Relaxed structures from a DFT study of interstitial Au in Dy2O3 (Ia-3)

They can include metastable forms and reference structures, such as a clean host or a free molecule. Learned potentials proposed many of the starting structures, and made any amorphous part.

A periodic cell (AuDy32O48, charge -1), relaxed in r2SCAN:
81
Lattice="0 0 -10.5989 0 10.5989 0 10.5989 0 0" pbc="T T T"
Dy 2.659 3.008 -10.557
Dy 10.539 5.286 -10.582
Dy 10.534 10.596 -10.557
O 3.873 1.34 -9.59
O 6.87 3.943 -9.611
O 1.418 6.697 -9.566
O 9.057 9.222 -9.563
O 6.782 0.865 -9.37
O 9.537 1.51 -9.195
O 0.998 3.816 -9.197
O 3.833 4.442 -9.21
O 6.313 6.815 -9.246
O 4.174 9.081 -9.249
O 9.2 6.37 -9.109
O 1.326 9.559 -9.092
Dy 5.714 2.529 -8.36
Dy 10.507 7.983 -8.288
Dy 2.889 10.567 -8.003
Dy 2.208 5.363 -7.948
Dy 7.576 5.362 -7.941
Dy 8.14 0.074 -7.812
Dy 10.572 2.624 -7.554
Dy 5.226 7.923 -7.627
Au 3.384 2.752 -7.287
O 6.546 1.375 -6.75
O 6.305 3.985 -6.774
O 9.151 4.232 -6.827
O 3.816 6.395 -6.791
O 6.641 9.345 -6.815
O 1.337 0.962 -6.679
O 0.966 6.84 -6.66
O 9.469 9.077 -6.645
O 3.773 9.349 -6.38
O 9.211 1.368 -6.268
O 6.697 6.643 -6.31
O 1.328 3.963 -6.238
Dy 5.431 0.069 -5.377
Dy 7.755 2.854 -5.449
Dy 5.168 5.236 -5.368
Dy 10.458 5.304 -5.297
Dy 2.594 7.643 -5.294
Dy 7.871 8.234 -5.292
Dy 10.542 10.523 -5.271
Dy 2.344 2.403 -4.931
O 9.016 6.647 -4.217
O 1.461 9.193 -4.198
O 6.778 1.369 -4.082
O 3.679 3.944 -4.136
O 4.182 6.801 -3.951
O 6.296 9.143 -3.971
O 3.843 1.076 -3.895
O 9.526 3.777 -3.92
O 6.575 4.22 -3.869
O 0.853 1.365 -3.776
O 1.311 6.34 -3.81
O 9.169 9.483 -3.77
Dy 5.249 2.638 -2.977
Dy 10.539 7.913 -2.963
Dy 8.209 5.238 -2.691
Dy 2.928 5.341 -2.61
Dy 2.256 10.554 -2.609
Dy 7.587 10.569 -2.634
Dy 5.265 7.929 -2.364
Dy 10.524 2.656 -2.256
O 9.201 1.016 -1.477
O 1.341 4.245 -1.472
O 6.63 6.338 -1.543
O 3.881 9.51 -1.542
O 6.287 1.491 -1.379
O 4.226 3.806 -1.358
O 9.505 6.756 -1.371
O 0.993 9.087 -1.349
O 9.065 3.925 -1.059
O 6.748 9.177 -1.099
O 1.478 1.362 -0.993
O 3.789 6.691 -1.049
Dy 7.964 2.259 -0.064
Dy 5.269 10.552 -0.059
Dy 5.278 5.299 -0.012
Dy 7.915 7.615 -0.017
Dy 2.608 8.262 -0.012

A periodic cell (AuDy32O48, charge -2, atomic moments summing to 0.6 μB), relaxed in r2SCAN with forces of up to 0.24 eV/Å left:
81
Lattice="0 0 -10.5989 0 10.5989 0 10.5989 0 0" pbc="T T T"
Dy 10.549 0.01 -10.544
Dy 2.622 3.011 -10.479
O 3.966 1.349 -9.681
O 6.841 3.926 -9.598
O 1.405 6.722 -9.558
O 9.059 9.23 -9.56
O 6.8 0.862 -9.36
O 3.77 4.579 -9.277
O 6.312 6.811 -9.251
O 4.184 9.075 -9.255
O 9.543 1.505 -9.182
O 0.857 3.925 -9.209
O 9.183 6.394 -9.11
O 1.327 9.552 -9.094
Dy 5.697 2.498 -8.321
Dy 10.506 7.987 -8.283
Dy 2.893 10.57 -8.018
Dy 2.186 5.337 -7.938
Dy 7.578 5.349 -7.948
Dy 8.166 0.083 -7.805
Dy 0.055 2.595 -7.563
Dy 5.22 7.911 -7.626
Au 3.256 2.652 -7.433
O 6.306 3.98 -6.772
O 9.158 4.233 -6.834
O 3.808 6.382 -6.779
O 6.639 9.344 -6.827
O 6.604 1.373 -6.747
O 1.354 0.866 -6.601
O 0.953 6.844 -6.648
O 9.468 9.082 -6.631
O 3.776 9.322 -6.381
O 9.245 1.377 -6.256
O 6.698 6.637 -6.314
O 1.307 3.953 -6.164
Dy 7.781 2.861 -5.453
Dy 5.428 0.087 -5.403
Dy 5.162 5.219 -5.371
Dy 10.447 5.297 -5.298
Dy 2.592 7.64 -5.29
Dy 7.866 8.232 -5.294
Dy 10.542 10.527 -5.236
Dy 2.413 2.357 -4.982
O 9.007 6.653 -4.214
O 1.47 9.192 -4.173
O 6.785 1.372 -4.09
O 3.691 3.927 -4.141
O 4.184 6.789 -3.958
O 6.294 9.148 -3.983
O 9.504 3.778 -3.914
O 6.574 4.223 -3.867
O 3.867 1.053 -3.84
O 0.887 1.389 -3.771
O 1.307 6.338 -3.798
O 9.164 9.472 -3.756
Dy 5.255 2.633 -2.963
Dy 10.541 7.915 -2.958
Dy 8.198 5.247 -2.694
Dy 2.928 5.319 -2.611
Dy 2.264 10.563 -2.588
Dy 7.594 10.576 -2.637
Dy 5.261 7.932 -2.38
Dy 10.534 2.671 -2.257
O 6.623 6.351 -1.555
O 9.212 1.025 -1.476
O 1.332 4.259 -1.467
O 3.89 9.503 -1.538
O 6.322 1.491 -1.382
O 4.218 3.788 -1.353
O 9.47 6.79 -1.385
O 0.996 9.086 -1.338
O 9.051 3.939 -1.063
O 3.784 6.693 -1.077
O 6.765 9.172 -1.126
O 1.471 1.375 -0.986
Dy 5.297 10.544 -0.064
Dy 7.972 2.265 -0.05
Dy 5.271 5.29 -0.03
Dy 10.531 5.33 -0.002
Dy 7.906 7.629 -0.013
Dy 2.614 8.253 -0.011

A periodic cell (AuDy32O48, charge -2, atomic moments summing to 0.7 μB), relaxed in r2SCAN with forces of up to 0.46 eV/Å left:
81
Lattice="0 0 -10.5989 0 10.5989 0 10.5989 0 0" pbc="T T T"
Dy 10.581 0.028 -10.574
Dy 2.687 2.971 -10.568
Au 8.989 4.324 -10.57
Dy 8.022 7.599 -10.563
Dy 5.236 10.469 -10.569
O 3.791 1.326 -9.521
O 9.122 9.261 -9.518
O 6.832 3.793 -9.344
O 1.709 6.804 -9.311
O 9.529 1.475 -9.202
O 1.194 3.902 -9.216
O 6.423 6.719 -9.24
O 4.22 9.03 -9.205
O 6.599 0.934 -9.089
O 4.016 4.217 -9.098
O 1.381 9.608 -9.129
O 9.336 6.479 -8.999
Dy 5.295 2.628 -8.236
Dy 0.066 8.001 -8.203
Dy 8.31 0.016 -7.93
Dy 2.407 5.279 -7.892
Dy 7.666 5.303 -7.921
Dy 2.986 10.578 -7.927
Dy 0.019 2.697 -7.682
Dy 5.342 7.926 -7.641
O 1.382 1.064 -6.785
O 9.268 4.246 -6.762
O 3.969 6.389 -6.786
O 6.693 9.543 -6.784
O 6.351 3.791 -6.653
O 4.249 1.486 -6.63
O 1.064 6.794 -6.606
O 9.582 9.145 -6.632
O 6.83 6.682 -6.354
O 9.143 1.394 -6.343
O 1.523 3.92 -6.317
O 3.845 9.229 -6.337
Dy 0.009 0.035 -5.273
Dy 5.31 0.017 -5.267
Dy 7.975 3.008 -5.3
Dy 0.025 5.291 -5.26
Dy 5.303 5.306 -5.324
Dy 2.683 7.62 -5.288
Dy 7.987 8.276 -5.283
Dy 2.694 2.327 -5.244
O 9.134 6.668 -4.255
O 1.538 9.253 -4.257
O 6.845 1.386 -4.248
O 3.847 3.955 -4.247
O 6.734 4.372 -4.006
O 1.049 1.524 -3.884
O 1.418 6.322 -3.869
O 4.28 6.82 -3.918
O 6.375 9.095 -3.932
O 3.938 1.033 -3.802
O 9.552 3.789 -3.822
O 9.266 9.547 -3.788
Dy 0.085 7.904 -2.961
Dy 5.455 2.775 -2.891
Dy 7.597 10.538 -2.663
Dy 2.333 0.026 -2.638
Dy 8.176 5.252 -2.615
Dy 3.011 5.377 -2.59
Dy 0.04 2.626 -2.272
Dy 5.332 7.941 -2.29
O 9.16 1.098 -1.5
O 6.133 1.191 -1.454
O 6.866 3.739 -1.466
O 1.394 4.204 -1.542
O 6.751 6.493 -1.532
O 3.906 9.509 -1.511
O 4.134 3.781 -1.387
O 9.596 6.836 -1.365
O 1.013 9.211 -1.381
O 1.496 1.379 -1.021
O 3.989 6.634 -0.997
O 6.832 9.205 -0.99
Dy 5.548 5.087 -0.163
Dy 0.557 5.7 -0.165
Dy 7.641 2.088 -0.101
Dy 2.647 8.257 -0.088

A periodic cell (AuDy32O48, atomic moments summing to 0.9 μB), relaxed in r2SCAN with forces of up to 0.20 eV/Å left:
81
Lattice="0 0 -10.5989 0 10.5989 0 10.5989 0 0" pbc="T T T"
Dy 7.948 2.272 -10.574
Dy 2.654 2.96 -10.597
Dy 0.005 5.278 -10.576
Dy 5.273 5.291 -10.594
Dy 7.961 7.598 -10.579
Dy 2.615 8.272 -10.558
Dy 5.286 10.581 -10.579
Dy 10.584 10.534 -10.549
O 6.751 3.88 -9.604
O 3.792 1.349 -9.54
O 1.477 6.652 -9.506
O 9.099 9.174 -9.49
O 9.555 1.443 -9.217
O 1.079 3.767 -9.245
O 6.319 6.782 -9.217
O 4.231 9.093 -9.222
O 6.667 1.026 -9.092
O 3.941 4.226 -9.105
O 9.196 6.29 -9.126
O 1.339 9.495 -9.038
Dy 5.287 2.619 -8.285
Dy 10.54 7.843 -8.162
Dy 7.535 5.251 -8.068
Dy 2.356 5.287 -7.97
Dy 2.974 10.568 -7.942
Dy 8.297 10.594 -7.927
Dy 0.049 2.569 -7.665
Dy 5.281 7.966 -7.593
O 9.226 4.04 -6.959
O 1.4 0.998 -6.763
O 3.937 6.348 -6.786
O 6.636 9.622 -6.781
O 4.259 1.479 -6.671
O 6.327 3.813 -6.678
O 1.154 6.695 -6.586
O 9.564 9.155 -6.629
O 1.636 3.81 -6.442
O 9.112 1.349 -6.32
O 6.662 6.769 -6.306
O 3.794 9.233 -6.323
Au 8.808 6.05 -5.83
Dy 0.013 0.024 -5.272
Dy 5.28 0.035 -5.28
Dy 2.695 2.241 -5.284
Dy 7.978 3.006 -5.315
Dy 5.289 5.305 -5.287
Dy 2.675 7.639 -5.259
Dy 7.886 8.514 -5.226
Dy 0.473 5.018 -5.117
O 6.796 1.401 -4.253
O 3.75 3.939 -4.243
O 1.491 9.231 -4.212
O 1.066 1.523 -3.895
O 9.601 3.807 -3.897
O 4.256 6.794 -3.89
O 6.262 9.197 -3.86
O 3.931 1.044 -3.764
O 6.661 4.247 -3.786
O 8.73 6.98 -3.809
O 9.224 9.684 -3.769
O 1.375 6.384 -3.698
Dy 5.301 2.658 -2.979
Dy 10.552 7.986 -2.939
Dy 7.579 0.042 -2.607
Dy 3.014 5.305 -2.589
Dy 8.245 5.269 -2.568
Dy 2.306 10.587 -2.61
Dy 5.308 7.952 -2.275
Dy 10.594 2.61 -2.25
O 1.378 4.227 -1.503
O 3.913 9.538 -1.468
O 9.215 1.016 -1.441
O 6.321 1.507 -1.353
O 4.253 3.803 -1.366
O 6.656 6.324 -1.442
O 9.593 6.78 -1.291
O 1.031 9.094 -1.34
O 1.481 1.337 -1.001
O 9.114 3.889 -0.989
O 3.793 6.673 -1.003
O 6.796 9.227 -1.014

A periodic cell (AuDy32O48, charge +1), relaxed in r2SCAN with forces of up to 0.24 eV/Å left:
81
Lattice="0 0 -10.5989 0 10.5989 0 10.5989 0 0" pbc="T T T"
Dy 5.444 10.443 -10.548
O 1.469 6.619 -9.569
O 9.035 9.159 -9.55
O 6.79 3.898 -9.54
O 4.035 1.179 -9.301
O 9.564 1.425 -9.269
O 0.986 3.842 -9.22
O 6.344 6.761 -9.22
O 4.229 8.991 -9.204
O 6.725 1.026 -9.087
O 3.927 4.252 -9.094
O 9.203 6.308 -9.103
O 1.324 9.503 -9.104
Dy 10.571 7.903 -8.288
Dy 5.345 2.624 -8.244
Dy 2.273 5.293 -7.912
Dy 7.608 5.262 -7.935
Dy 8.284 10.556 -7.936
Dy 2.972 10.467 -7.809
Dy 10.591 2.593 -7.639
Dy 5.295 7.882 -7.59
O 1.357 0.994 -6.799
O 9.215 4.196 -6.815
O 3.912 6.287 -6.782
O 6.656 9.511 -6.805
O 6.341 3.77 -6.657
O 1.02 6.755 -6.685
O 9.533 9.049 -6.68
O 4.249 1.448 -6.63
O 9.084 1.337 -6.363
O 1.473 3.886 -6.358
O 6.785 6.617 -6.337
O 3.815 9.15 -6.28
Dy 2.631 2.28 -5.307
Dy 7.93 2.942 -5.307
Dy 5.294 5.247 -5.289
Dy 10.565 5.249 -5.324
Dy 2.63 7.533 -5.308
Dy 7.93 8.243 -5.308
Dy 5.307 10.563 -5.291
Dy 10.556 10.562 -5.323
O 3.789 3.884 -4.257
O 9.077 6.62 -4.276
O 1.448 9.151 -4.329
O 6.778 1.337 -4.248
O 1.012 1.447 -3.979
O 9.517 3.772 -3.957
O 4.241 6.757 -3.931
O 6.33 9.051 -3.934
O 3.903 0.993 -3.814
O 6.644 4.193 -3.797
O 1.349 6.291 -3.833
O 9.205 9.513 -3.812
Dy 5.267 2.59 -2.971
Dy 10.563 7.885 -3.023
Dy 2.285 10.475 -2.801
Dy 2.989 5.295 -2.707
Dy 8.249 5.265 -2.679
Dy 7.581 10.555 -2.677
Dy 10.514 2.628 -2.373
Dy 5.286 7.905 -2.326
O 9.148 1.025 -1.527
O 1.323 4.268 -1.528
O 6.653 6.306 -1.509
O 3.938 9.506 -1.499
O 4.266 3.842 -1.396
O 9.514 6.763 -1.392
O 1.027 9.009 -1.408
O 1.258 1.222 -1.295
O 6.3 1.419 -1.341
O 9.067 3.9 -1.077
O 6.832 9.152 -1.07
O 3.789 6.62 -1.049
Dy 10.432 10.458 -0.059
Au 2.653 0.775 -0.011
Dy 7.932 2.276 -0.007
Dy 2.618 3.375 -0.017
Dy 5.339 5.295 -0.007
Dy 10.514 5.299 -0.007
Dy 7.93 7.542 -0.008
Dy 2.628 8.216 -0.005

A periodic cell (AuDy32O48, atomic moments summing to 0.9 μB), relaxed in r2SCAN with forces of up to 0.18 eV/Å left:
81
Lattice="0 0 -10.5989 0 10.5989 0 10.5989 0 0" pbc="T T T"
Dy 10.561 0.022 -10.589
Dy 8.019 2.418 -10.553
Dy 5.559 10.47 -10.141
O 1.488 6.69 -9.57
O 6.817 4.001 -9.528
O 9.056 9.245 -9.538
O 3.883 1.343 -9.433
O 1.093 3.787 -9.267
O 9.588 1.512 -9.202
O 6.36 6.862 -9.227
O 4.2 9.053 -9.221
O 3.932 4.263 -9.13
O 9.248 6.352 -9.128
O 1.353 9.562 -9.11
O 6.771 1.188 -8.971
Dy 5.296 2.725 -8.252
Dy 10.595 7.961 -8.298
Dy 2.309 5.309 -7.991
Dy 7.626 5.351 -7.954
Dy 2.943 0.012 -7.924
Dy 8.348 0.036 -7.906
Dy 0.022 2.693 -7.63
Dy 5.277 7.94 -7.585
O 6.648 9.591 -6.858
O 1.35 1.073 -6.804
O 9.236 4.292 -6.817
O 3.91 6.353 -6.814
O 4.239 1.542 -6.667
O 6.358 3.862 -6.665
O 1.043 6.816 -6.693
O 9.54 9.114 -6.671
O 1.491 3.974 -6.373
O 6.783 6.719 -6.354
O 9.106 1.423 -6.342
O 3.791 9.239 -6.346
Dy 5.277 0.04 -5.321
Dy 10.551 0.032 -5.32
Dy 2.617 2.341 -5.321
Dy 7.969 3.042 -5.321
Dy 0.003 5.327 -5.319
Dy 5.293 5.352 -5.336
Dy 2.63 7.624 -5.302
Dy 7.923 8.333 -5.301
O 6.767 1.438 -4.279
O 3.81 3.966 -4.287
O 9.08 6.706 -4.286
O 1.389 9.206 -4.34
O 3.803 1.032 -3.959
O 0.964 1.527 -3.96
O 4.256 6.799 -3.951
O 9.559 3.842 -3.936
O 6.709 4.369 -3.861
O 6.336 9.145 -3.938
O 1.356 6.362 -3.811
O 9.183 9.602 -3.806
Dy 5.346 2.839 -3.078
Dy 10.544 7.956 -3.027
Dy 8.318 5.329 -2.658
Dy 2.07 10.571 -2.718
Dy 7.581 0.073 -2.627
Dy 2.987 5.337 -2.643
Dy 5.314 7.922 -2.355
Dy 10.591 2.675 -2.303
Au 4.505 0.656 -1.759
O 3.645 9.197 -1.81
O 9.237 1.068 -1.488
O 1.417 4.24 -1.507
O 6.697 6.344 -1.492
O 6.56 1.718 -1.382
O 4.303 3.901 -1.415
O 9.571 6.791 -1.39
O 0.908 9.112 -1.379
O 9.145 3.971 -1.051
O 1.423 1.38 -1.035
O 3.799 6.648 -1.014
O 6.775 9.252 -1.009
Dy 2.75 2.911 -0.07
Dy 0.054 5.299 -0.02
Dy 5.306 5.335 0.001
Dy 7.978 7.601 -0.016
Dy 2.598 8.292 -0.047

A periodic cell (AuDy32O48, atomic moments summing to 0.9 μB), relaxed in r2SCAN with forces of up to 0.19 eV/Å left:
81
Lattice="0 0 -10.5989 0 10.5989 0 10.5989 0 0" pbc="T T T"
Dy 7.912 7.616 -10.596
Dy 2.669 8.27 -10.573
Dy 5.343 10.598 -10.593
Dy 8.014 2.355 -10.531
O 6.727 3.929 -9.577
O 9.087 9.228 -9.555
O 3.83 1.337 -9.547
O 1.478 6.637 -9.54
O 9.615 1.355 -9.257
O 1.243 3.61 -9.258
O 6.226 6.843 -9.251
O 4.271 9.1 -9.222
O 6.707 1.05 -9.086
O 3.942 4.245 -9.12
O 1.38 9.564 -9.089
O 9.074 6.546 -9.045
Dy 5.291 2.634 -8.299
Au 9.818 4.51 -8.317
Dy 10.592 7.953 -8.252
Dy 2.3 5.226 -7.944
Dy 7.321 5.393 -7.91
Dy 3.073 10.531 -7.936
Dy 8.294 10.572 -7.943
Dy 0.292 2.204 -7.719
Dy 5.252 7.961 -7.564
O 3.888 6.302 -6.789
O 6.678 9.555 -6.785
O 4.276 1.463 -6.662
O 6.253 3.797 -6.668
O 1.045 6.753 -6.65
O 1.511 0.799 -6.643
O 9.55 9.106 -6.634
O 9.219 1.434 -6.392
O 8.826 4.803 -6.358
O 1.458 3.793 -6.349
O 6.645 6.745 -6.266
O 3.823 9.192 -6.302
Dy 2.685 2.252 -5.251
Dy 7.959 3.019 -5.316
Dy 5.255 5.285 -5.265
Dy 2.631 7.584 -5.291
Dy 7.946 8.25 -5.272
Dy 5.332 10.588 -5.284
Dy 0.026 5.254 -5.232
Dy 10.589 10.559 -5.212
O 6.824 1.364 -4.261
O 3.796 3.897 -4.238
O 9.118 6.68 -4.179
O 1.488 9.192 -4.228
O 1.07 1.456 -3.893
O 9.566 3.741 -3.904
O 4.237 6.791 -3.915
O 6.354 9.095 -3.913
O 3.962 1.015 -3.768
O 6.673 4.237 -3.809
O 1.378 6.335 -3.758
O 9.219 9.539 -3.758
Dy 5.339 2.632 -2.983
Dy 10.594 7.927 -2.977
Dy 3.01 5.287 -2.655
Dy 8.274 5.284 -2.657
Dy 7.609 0.011 -2.632
Dy 2.336 10.552 -2.633
Dy 0.005 2.6 -2.302
Dy 5.3 7.948 -2.309
O 9.23 1.034 -1.486
O 1.406 4.206 -1.529
O 6.662 6.343 -1.509
O 3.948 9.542 -1.464
O 4.29 3.804 -1.405
O 9.541 6.798 -1.352
O 1.085 9.034 -1.365
O 6.38 1.522 -1.34
O 9.134 3.929 -1.082
O 3.779 6.665 -1.054
O 6.793 9.236 -1.052
O 1.516 1.309 -1.049
Dy 0.08 5.325 -0.171
Dy 2.733 2.913 -0.065
Dy 10.586 10.51 -0.054
Dy 5.273 5.291 -0.023

A periodic cell (AuDy32O48, charge -1), relaxed in r2SCAN with forces of up to 0.10 eV/Å left:
81
Lattice="0 0 -10.5989 0 10.5989 0 10.5989 0 0" pbc="T T T"
Dy 7.961 2.289 -10.583
Dy 5.632 10.352 -10.569
Dy 0.035 10.536 -10.588
Dy 5.162 5.406 -10.442
Dy 2.821 8.115 -10.43
Au 3.17 0.812 -10.147
O 1.3 6.663 -9.666
O 9.108 9.196 -9.565
O 6.761 3.883 -9.519
O 9.581 1.462 -9.224
O 0.984 3.853 -9.24
O 6.535 6.772 -9.201
O 6.711 1.008 -9.079
O 3.876 3.952 -9.093
O 9.223 6.266 -9.094
O 3.876 6.654 -9.139
O 4.402 9.236 -9.104
O 1.398 9.453 -9.016
Dy 5.331 2.574 -8.258
Dy 10.58 7.877 -8.303
Dy 2.414 5.389 -8.067
Dy 7.635 5.226 -7.953
Dy 8.328 10.542 -7.913
Dy 5.196 7.702 -7.682
Dy 2.959 10.361 -7.667
Dy 0.064 2.62 -7.611
O 9.249 4.18 -6.806
O 6.714 9.504 -6.796
O 1.376 0.975 -6.741
O 4.247 1.363 -6.693
O 6.352 3.687 -6.67
O 1.072 6.766 -6.704
O 9.573 9.053 -6.661
O 3.895 6.141 -6.575
O 9.138 1.321 -6.326
O 1.515 3.86 -6.324
O 6.799 6.559 -6.337
O 3.873 9.053 -6.221
Dy 2.668 2.26 -5.289
Dy 7.972 2.921 -5.301
Dy 0.027 5.243 -5.341
Dy 5.334 5.193 -5.258
Dy 2.668 7.48 -5.253
Dy 7.949 8.208 -5.339
Dy 0.013 10.541 -5.27
Dy 5.372 10.506 -5.297
O 9.116 6.613 -4.271
O 6.824 1.308 -4.25
O 3.846 3.822 -4.232
O 1.535 9.179 -4.243
O 9.553 3.763 -3.965
O 1.067 1.437 -3.924
O 4.311 6.703 -3.925
O 6.392 9.035 -3.944
O 3.964 0.973 -3.794
O 6.693 4.133 -3.765
O 1.368 6.291 -3.825
O 9.258 9.482 -3.81
Dy 0.035 7.9 -2.973
Dy 5.303 2.573 -2.916
Dy 3.011 5.26 -2.709
Dy 8.264 5.255 -2.667
Dy 7.672 10.544 -2.689
Dy 2.356 10.52 -2.625
Dy 10.555 2.602 -2.357
Dy 5.328 7.858 -2.345
O 1.278 4.292 -1.6
O 9.24 0.985 -1.484
O 6.658 6.288 -1.463
O 4.234 3.837 -1.382
O 9.542 6.738 -1.417
O 1.072 9.082 -1.361
O 4.043 9.482 -1.444
O 6.401 1.394 -1.344
O 3.777 6.646 -1.218
O 1.43 1.414 -1.136
O 9.05 3.868 -1.091
O 6.944 9.11 -1.138
Dy 2.516 3.248 -0.119
Dy 10.517 5.278 -0.015
Dy 8.004 7.52 -0.016

A periodic cell (AuDy64O96, charge -1), relaxed in r2SCAN with forces of up to 0.20 eV/Å left:
161
Lattice="-10.5989 -10.5989 0 -10.5989 0 -10.5989 0 -10.5989 -10.5989" pbc="T T T"
Dy -10.482 -10.331 -20.789
O -12.06 -11.868 -20.057
O -14.81 -14.361 -19.846
O -17.252 -16.932 -19.71
Dy -13.546 -15.866 -18.583
Dy -12.968 -10.579 -18.493
Dy -15.885 -13.255 -18.221
Dy -10.612 -7.932 -18.167
O -17.252 -14.864 -17.421
O -14.547 -11.648 -17.371
O -9.247 -9.591 -17.446
O -16.95 -19.695 -17.278
O -14.838 -17.375 -17.282
O -11.666 -12.094 -17.235
O -19.705 -17.296 -16.994
O -14.387 -14.523 -16.96
O -12.101 -9.234 -16.899
Dy -13.251 -18.199 -15.905
Dy -15.903 -15.9 -15.88
Dy -10.6 -15.896 -15.883
Dy -18.527 -13.64 -15.942
Dy -13.254 -12.914 -15.88
Dy -15.914 -10.622 -15.89
Dy -10.6 -10.608 -15.892
Dy -5.312 -10.586 -15.898
Dy -7.944 -8.271 -15.893
O -14.467 -19.774 -14.869
O -17.388 -17.268 -14.879
O -12.095 -14.523 -14.842
O -9.104 -11.973 -14.845
O -14.427 -9.236 -14.85
O -19.706 -15.103 -14.679
O -11.667 -6.819 -14.552
O -11.644 -17.4 -14.521
O -16.929 -14.378 -14.504
O -14.848 -12.085 -14.515
O -9.554 -9.108 -14.548
O -14.521 -16.922 -14.401
O -9.229 -14.855 -14.377
O -11.973 -11.64 -14.384
O -6.69 -9.548 -14.405
Dy -15.955 -18.491 -13.601
Dy -21.014 -13.69 -13.61
Dy -10.599 -13.246 -13.581
Dy -3.104 -10.532 -13.257
Dy -12.897 -15.892 -13.242
Dy -13.598 -10.593 -13.24
Dy -8.297 -10.595 -13.247
Dy -12.949 -5.338 -13.238
Dy -18.263 -15.773 -13.112
Dy -10.611 -18.536 -12.907
Dy -15.873 -13.256 -12.88
Dy -5.313 -13.238 -12.894
Dy -10.606 -7.959 -12.918
O -12.108 -19.955 -12.092
O -9.226 -16.945 -12.089
O -14.468 -14.851 -12.087
O -17.374 -11.671 -12.09
O -6.696 -11.642 -12.089
O -11.983 -9.564 -12.088
O -9.2 -6.486 -12.127
O -9.101 -3.747 -12.058
O -11.624 -14.392 -11.956
O -9.565 -12.098 -11.968
O -14.866 -9.099 -11.968
O -4.354 -9.067 -11.955
O -11.795 -3.866 -12.032
O -6.353 -6.751 -11.95
O -12.067 -6.671 -11.666
O -12.109 -17.231 -11.621
O -6.805 -14.523 -11.629
O -14.419 -11.961 -11.634
O -3.842 -11.936 -11.637
O -9.104 -9.263 -11.634
O -17.148 -14.487 -11.517
Dy -10.421 -5.133 -10.75
Dy -7.916 -18.178 -10.602
Dy -15.844 -15.924 -10.576
Dy -10.608 -15.906 -10.593
Dy -5.27 -15.861 -10.599
Dy -13.244 -13.589 -10.588
Dy -18.566 -13.077 -10.639
Dy -7.962 -12.906 -10.6
Dy -15.929 -10.61 -10.589
Dy -10.605 -10.598 -10.601
Dy -5.335 -10.59 -10.588
Dy -13.232 -8.269 -10.609
Dy -2.721 -8.252 -10.593
Dy -7.96 -7.618 -10.595
Dy -13.189 -2.907 -10.633
O -9.1 -14.541 -9.569
O -12.105 -11.965 -9.555
O -14.39 -6.654 -9.558
O -17.397 -9.219 -9.548
O -6.822 -9.233 -9.526
O -3.801 -6.673 -9.488
O -9.053 -3.908 -9.357
O -9.554 -17.432 -9.235
O -14.821 -14.4 -9.2
O -16.915 -12.106 -9.218
O -6.359 -12.106 -9.224
O -11.651 -9.099 -9.233
O -9.536 -6.761 -9.245
O -11.926 -4.191 -9.15
O -11.972 -14.862 -9.093
O -9.234 -11.649 -9.103
O -14.536 -9.551 -9.109
O -3.973 -9.562 -9.088
O -1.182 -8.971 -9.133
O -6.66 -6.351 -9.083
O -9.177 -1.074 -9.127
Dy -10.604 -13.251 -8.305
Dy -5.321 -7.953 -8.265
Dy -15.883 -7.933 -8.291
Dy -10.596 -2.65 -8.248
Dy -8.283 -15.906 -7.971
Dy -12.912 -10.592 -7.95
Dy -18.164 -10.619 -7.947
Dy -7.621 -10.607 -7.945
Dy -8.279 -5.321 -7.91
Dy -3.005 -5.291 -7.927
Dy -10.602 -7.924 -7.638
Dy -5.299 -2.655 -7.601
O -14.527 -11.643 -6.787
O -9.232 -9.538 -6.817
O -1.413 -6.385 -6.82
O -11.964 -6.323 -6.799
O -6.671 -4.252 -6.768
O -9.56 -14.418 -6.732
O -11.641 -12.108 -6.688
O -6.35 -9.115 -6.655
O -4.282 -6.795 -6.65
O -9.568 -3.795 -6.604
O -6.792 -11.981 -6.356
O -12.088 -9.214 -6.362
O -9.122 -6.679 -6.325
O -3.816 -3.93 -6.318
O -6.796 -1.374 -6.334
Dy -10.626 -15.95 -5.391
Dy -13.25 -12.889 -5.285
Dy -10.601 -10.625 -5.315
Dy -7.963 -8.28 -5.316
Dy -2.679 -7.622 -5.29
Dy -5.31 -5.293 -5.285
Dy -7.95 -2.99 -5.279
O -1.476 -3.973 -4.292
O -9.082 -12.053 -4.234
O -6.815 -6.674 -4.248
O -12.15 -11.448 -3.98
O -9.543 -9.094 -3.943
O -6.353 -3.807 -3.907
O -4.308 -1.48 -3.92
O -6.684 -9.549 -3.806
O -3.961 -6.369 -3.801
Dy -5.31 -7.947 -2.985
Dy -8.263 -10.56 -2.704
Dy -7.608 -5.293 -2.639
Au -10.923 -11.372 -1.943
O -3.957 -4.236 -1.507
O -6.324 -6.775 -1.372
O -9.067 -9.215 -1.007
